Computed values

compound	symmetry	system	method	remark	result	expt.
ReMn2AlO6	R3, no. 146	-	r2SCAN	-	largest spin moment on one atom 4.500 μB	-
Ti3Co3Ge2Si	P-62m, no. 189	(0001) biaxial strain, ε = -1%	PBEsol	-	largest spin moment on one atom 0.000 μB; energy relative to the unstrained cell 2.370 meV/atom; mean in-plane stress, positive in tension -2.869 GPa	-
Eu3Pd13B2	P6/mmm, no. 191	-	PBE+U	-	largest spin moment on one atom 6.710 μB	-
Ba2RuPbO6	P4/mmm, no. 123	ε_[100] = +3.6%, uniaxial	PBEsol	-	largest spin moment on one atom 1.874 μB; energy relative to the unstrained cell 10.53 meV/atom; uniaxial stress, positive in tension 6.458 GPa	-
spinel MgV2O4	-	-	LDA	not the ground state	largest spin moment on one atom 1.582 μB	ordered moment 0.47 μB (for V, the component along c, at a low temperature, by neutron diffraction, on a single crystal)
spinel ZnCr2S4	-	uniaxial [001] strain of -1.5%, laterally clamped	WC	-	largest spin moment on one atom 3.032 μB	-
beta-CrPO4	Cmcm, no. 63	biaxially strained by +3% in the (001) plane, cell otherwise fixed	PBE0	not the ground state	largest spin moment on one atom 2.903 μB	unstrained CrPO4 (β, CrVO4 type, Cmcm): ordered moment 2.5 μB (for Cr, neutron diffraction)
AgFe2F7	C2/c, no. 15	-	PBE+U	-	largest spin moment on one atom 4.400 μB	-
BaMnO3	R3m, no. 160	(0001) biaxial strain, ε = +1.5%	r2SCAN	-	largest spin moment on one atom 2.757 μB; energy relative to the unstrained cell 4.350 meV/atom; mean in-plane stress, positive in tension 3.911 GPa	unstrained BaMnO3 (hexagonal, P63/mmc): ordered moment 3 μB (for Mn, 1.8 K)
Mn2FeGaO5	P63/mmc, no. 194	-	PBE+U	-	largest spin moment on one atom 4.540 μB	-
Sr3ScCoO6	R-3c, no. 167	-	PBE+U	-	largest spin moment on one atom 0.000 μB	-
AuInCr4S8	F-43m	spins alternating (001) planes	LDA	-	largest spin moment on one atom 2.595 μB	-
ZrVO4	Pmc21, no. 26	magnetic ordering: ferromagnetic	HSE03	-	largest spin moment on one atom 0.769 μB	-
CuMnRh2F12	P-1, no. 2	-	HSEsol	not the ground state	largest spin moment on one atom 2.860 μB	-
AgMnMo2O8	P2/c	-	r2SCAN	-	largest spin moment on one atom 3.730 μB	-
Li2FeCr3O8	Cc	-	r2SCAN	-	largest spin moment on one atom 4.100 μB	-
Fe2Co2SbAs	F-43m	-	PBE	-	largest spin moment on one atom 2.890 μB	-
VW2NbS8	Pmm2, no. 25	ε_[100] = +1%, uniaxial	PBE	doubtful	largest spin moment on one atom 1.135 μB	-
Cu2Sc3GaO8	R-3m, no. 166	biaxially strained by +3% in the (11-20) plane, cell otherwise fixed	PBE	-	largest spin moment on one atom 0.579 μB; mean in-plane stress, positive in tension 6.941 GPa	-
CdCl2-type CoCl2	R-3m, no. 166	ε_[11-20] = +0.8%, uniaxial	PBE+rVV10L	-	largest spin moment on one atom 2.523 μB	unstrained CoCl2 (rhombohedral, R-3m): ordered moment 3.1 μB (for Co, neutron diffraction)
LiFeSbO4	Imma	-	r2SCAN	-	largest spin moment on one atom 3.730 μB	-
Sr3FeNiO6	R-3c, no. 167	-	r2SCAN	-	largest spin moment on one atom 4.050 μB	-
CeAuSb2	P4/nmm, no. 129	-	LDA	-	largest spin moment on one atom 0.405 μB	ordered moment 1.8 μB (single crystal, for Ce, 2 K, neutron diffraction)
Ni3TeO6	R3, no. 146	-	PBE	-	largest spin moment on one atom 1.541 μB	ordered moment 2.03 μB (for Ni, neutron powder diffraction)
Li4MnF8	P2, no. 3	-	PBE+U	-	largest spin moment on one atom 2.980 μB	-
MnNiCl2Br2	C2/m	-	PBE	-	largest spin moment on one atom 4.317 μB	-
MgCdCo4O6	P3m1, no. 156	(0001) biaxial strain, ε = +0.75%	PBE	-	largest spin moment on one atom 2.543 μB; energy relative to the unstrained cell 0.817 meV/atom; mean in-plane stress, positive in tension 1.298 GPa	-
La2RuAlO6	P4/mmm, no. 123	-	PBE	doubtful	largest spin moment on one atom 0.454 μB	-
Ca2Cr2O5	Pbam, no. 55	(001) biaxial strain, ε = +1%	HSE06	not the ground state	largest spin moment on one atom 2.834 μB	-
NaLiMn2Se4	Pm	-	HSE06	-	largest spin moment on one atom 4.359 μB	-
Lu3Fe6Ni2Tl	P63/mmc, no. 194	-	PBE	-	largest spin moment on one atom 2.200 μB	-
Zr5NiSb9	P4/n, no. 85	-	PBE	-	largest spin moment on one atom 0.000 μB	-